Computed values

[r2SCAN] rhombohedral K6NbPSe8 (space group R3), in the unit cell of K6NbSbSe8: calculated bandgap energy = 2.2 eV
[WC] HfGeO4 (space group I41/a) (remark: doubtful: it includes the strain energy of another functional's geometry): enthalpy of formation = -2.8 eV/atom
[PBE+D3(BJ)] trigonal ordered SnS0.5Se1.5 (space group P3m1): lattice parameter along the a axis = 3.798 Å, c = 11.91 Å, volumetric mass density = 5.651 g/cm³, nearest-neighbor distance averaged over all atoms = 2.687 Å, min. S–1NN distance = 2.627 Å, d_max from S to its first coordination shell = 2.627 Å
[r2SCAN] pyrophanite (TiMnO3) (space group R-3) (remark: not the ground state): maximum local spin moment = 4.457 μB; vs experiment: ordered moment = 4.55 μB (trigonal, for Mn, 4.2 K)
[r2SCAN] rhombohedral SnBi2P2I2 (space group R3m) (remark: doubtful: it includes the strain energy of another functional's geometry): enthalpy of formation = 0.0 eV/atom
[PW91] Mg4SeTe3 (space group P3m1), -1% biaxial strain in the (0001) plane: average volume per atom = 33 A^3/atom
[PBE] paraelectric LiNbO3 (space group R-3c) (remark: doubtful: it includes the strain energy of another functional's geometry): enthalpy of formation = -2.5 eV/atom; vs experiment: LiNbO3 (rhombohedral, R3c): formation enthalpy = -1342 kJ/mol (powder, 298 K, oxide melt solution calorimetry with thermochemical cycle)
[PBEsol] orthorhombic Pb7SnS4Se4 (space group Cmmm), ε_biax = -1.5% in the (100) plane, all other strains zero: strain energy = 5.384 meV/atom, average in-plane stress (tensile positive) = -2.154 GPa
[MACE-MPA-0 (machine-learned potential)] monoclinic Mg2CdZnS4 (space group Cm): average volume per atom = 23 A^3/atom
[PBEsol] cubic SiIn (space group F-43m): enthalpy of formation = 0.5 eV/atom
[PBE+U] orthorhombic RbNa2CrO3 (space group Pnma): net magnetization = 0.4 μB/atom
[LDA] face-centered cubic Co: average volume per atom = 10 A^3/atom; vs experiment: volume = 11.13 Å³/atom (diffraction)
[rev-vdW-DF2] Ge2SSe (space group Pmn21), +1.2% biaxial strain in the (010) plane (remark: doubtful): reciprocal of the direction-averaged inverse hole effective mass = 0.374 mₑ
[PBEsol] GeZrO4 (space group R-3m): single-crystal elastic constant C13 = 207.7 GPa, single-crystal elastic constant C33 = 211.6 GPa, single-crystal elastic constant C44 = 183.9 GPa, Poisson's ratio (Voigt–Reuss–Hill average) = 0.368, polycrystalline longitudinal elastic wave velocity v_l = 6.967 km s⁻¹, speed of sound (shear waves, polycrystal) = 3.185 km s⁻¹
[LDA] orthorhombic Ta2VC3 (space group Immm), ε_biax = +2.4% in the (001) plane: calculated bandgap energy = 0.0 eV
[HSE03] PtSSe, sheet: calculated bandgap energy = 2.2 eV
[MACE-MPA-0 (machine-learned potential)] HfGe2SiO8 (space group C2): average volume per atom = 18 A^3/atom
[PBE] monoclinic KLiH2O2 (space group Pm), ε_biax = -3% in the (100) plane: lattice parameter along the a axis = 4.323 Å, b = 3.501 Å, c = 5.370 Å, volumetric mass density = 1.712 g/cm³, nearest-neighbor distance averaged over all atoms = 1.398 Å, min. H–1NN distance = 0.969 Å
[PBE] orthorhombic Ca2FePtAs2 (space group Pmc2_1): enthalpy of formation = -0.7 eV/atom
[MACE-MPA-0 (machine-learned potential)] monoclinic ordered Hf0.5Zr0.5O2 (space group Pc): average volume per atom = 12 A^3/atom
[PBE] hexagonal FePd (space group P6_3/mmc): net magnetization = 1.6 μB/atom; vs experiment: Fe0.5Pd0.5 (alloy, Fm-3m): saturation moment per atom = 1.586 μB
[PBE] orthorhombic Fe7NiB4 (space group Amm2), at 5 GPa: calculated bandgap energy = 0.0 eV
[PBEsol] orthorhombic ordered Ta0.25Nb0.75O2 (space group Cmmm), [001] axis strained uniaxially by +1%: average volume per atom = 12 A^3/atom
[PBEsol] trigonal TiMoAlC (space group P-3m1), ε_biax = +3% in the (0001) plane: lowest zone-center optical phonon frequency (negative if imaginary) = 94.26 cm^-1